formula  symmetry  method  result  observed
rhombohedral Ba3V2O8  R-3m, rhombohedral  r²SCAN  formation energy -3.15 eV per atom  -
L12 ScPd3  Pm-3m, cubic  r²SCAN  volume per atom 15.7 Å³ per atom  volume = 15.63 Å³/atom (diffraction)
tetragonal Pd6P(112) slab  I4/mmm, tetragonal  r²SCAN  surface energy per unit area 1.54 J m⁻²  -
antiperovskite Tb3TlC  -  r²SCAN  volume per atom 23.9 Å³ per atom  -